tetragonal Ag2NiGeSe4 (space group I-4, tetragonal) (without spin polarization) was studied in PBEsol, where its density of states within about 0.4 eV of the Fermi level equals 0.624 states/eV per atom and its energy relative to the ferromagnetic start equals 4.25 meV per Ni atom.
Within PBEsol, orthorhombic FePdNi (space group Amm2, orthorhombic) is found to have a net magnetic moment of 1.3 μB per atom.
LaAuZnSb2 (space group P3m1) was studied in LDA (remark: doubtful: it includes the strain energy of another functional's geometry), where its formation energy equals -0.5 eV per atom.
Within HSE06, hexagonal Sc3SnO2 (space group P63/mmc, hexagonal) (+0.75% shear deformation between [0001] and [1-100]) is found to have a calculated band gap of 0.0 eV.
rhombohedral ordered Hg0.5Zn0.5O (space group R-3m, rhombohedral) (-2.4% equibiaxial strain in (10-10)) was studied in PBEsol (remark: doubtful: a label or description may not fit the structure that was computed), where its volume equals 13 Å³ per atom.
B2 ScRu (space group Pm-3m, cubic) was studied in PBEsol, where its elastic constant C44 equals 47.88 GPa, its Poisson's ratio (Hill average) equals 0.337, its longitudinal speed of sound in a polycrystal equals 5.535 km/s, its transverse speed of sound in a polycrystal equals 2.745 km/s and its elastic Debye temperature equals 364.6 K.
Within SG4, monoclinic C10H4Bi2S2 (space group P21/c, monoclinic) is found to have a density of states within about 0.4 eV of the Fermi level of 0.095 states/eV per atom.
ZrMoCrN3 (space group Imm2) was studied in PET-OMat-S (machine-learned potential), where its formation energy equals -0.7 eV per atom.
Within PBEsol+SOC, hexagonal MnGa2Al6 (space group P-62c, hexagonal) is found to have a calculated band gap of 0.0 eV.
orthorhombic ordered Ba0.5Ca0.5InBi2 (space group Imma, orthorhombic) (lattice parameters set to BaCaMg2Bi4 values) was studied in r2SCAN (remark: doubtful), where its density of states within about 0.4 eV of the Fermi level equals 0.578 states/eV per atom.
Within MS1, U2Zr (space group P6/mmm) is found to have a volume of 20 Å³ per atom.
Within N12-SX, an ultrathin sheet of In2Si2P3Br3 (lattice parameters set to Al2Si2P3Br3 values) is found to have a calculated band gap of 2.2 eV.
monoclinic ZrNbIr10 (space group C2/m, monoclinic) was studied in SCAN+rVV10, where its density of states within about 0.4 eV of the Fermi level equals 0.687 states/eV per atom.
Within r2SCAN, hexagonal Zr2S (space group P63/mmc, hexagonal) is found to have a formation energy of -1.3 eV per atom.
Within r2SCAN, rhombohedral AsNi2GaO6 (space group R3, rhombohedral) is found to have an elastic constant C13 of 125.6 GPa, an elastic constant C33 of 324.6 GPa, an elastic constant C44 of 84.27 GPa, a largest spin moment on one atom of 1.643 μB, a Poisson's ratio (Hill average) of 0.304 and a longitudinal speed of sound in a polycrystal of 7.320 km/s.
monoclinic SnAsS3 (space group C2/m, monoclinic) was studied in rev-vdW-DF2, where its volume equals 24 Å³ per atom.
Within PBEsol, monoclinic C (space group C2/m, monoclinic) is found to have a mean electron effective mass of 0.45 electron masses. Experiment gives C (diamond, Fd-3m) an electron mass of 0.386 m_e (single crystal, conductivity, time-resolved cyclotron resonance).
Within r2SCAN+rVV10, rhombohedral LaPdCuZn (space group R3m, rhombohedral) is found to have a calculated band gap of 0.0 eV.
tetragonal Hf2IrRhCo2Ga2 (space group P-4m2, tetragonal) was studied in BEEF-vdW, where its volume equals 15 Å³ per atom.
CS14 (space group R-3m) was studied in SevenNet-l3i5+D3(BJ) (machine-learned potential), where its volume equals 24 Å³ per atom. In the lab, CS14 (R-3m) shows a volume of 25.30 Å³/atom (diffraction).
Within r2SCAN, rhombohedral InGa4Al2As7 (space group R3m, rhombohedral) is found to have a hole mass (harmonic mean over directions) of 0.199 m_e.
Fe3Co2Al3 (space group R3m) (at 9 GPa) was studied in r2SCAN (remark: doubtful), where its density of states within about 0.2 eV of the Fermi level equals 0.517 states/eV per atom, its spin polarisation near the Fermi level equals -5.24 % and its largest spin moment on one atom equals 2.683 μB.
orthorhombic YIrGe2 (space group Cmcm, orthorhombic) was studied in MACE-MPA-0 (machine-learned potential) (remark: without LO-TO splitting), where its highest zone-center phonon frequency equals 249 cm⁻¹.
Within PET-OMAD-S+D3(BJ) (machine-learned potential), C2H6Br5SeTa (space group Cmc21) (-0.8% biaxial strain in the (100) plane) is found to have a volume of 18 Å³ per atom.